DFT results

[PET-OMat-S (machine-learned potential)] BaSrBi in #129: atomic volume = 44 Å³/atom
[GGA-PBEsol] niobium monoboride in #141: atomic volume = 11 Å³/atom; vs measured: NbB (Cmcm): volume 11.39 Å³/atom (diffraction)
[GGA-PBEsol] EuCu2Si2 in I4/mmm: atomic volume = 16 Å³/atom
[r²SCAN] Nb3Cd2 in Fmmm: atomic volume = 19 Å³/atom
[GGA-PBEsol] CsRbTe in P4/nmm: atomic volume = 53 Å³/atom
[GGA-PBEsol] ScZr7 in Immm: atomic volume = 22 Å³/atom
[r²SCAN] Li2RaGeTe4 in #121: atomic volume = 34 Å³/atom
[r²SCAN] UCuGe in #187: atomic volume = 20 Å³/atom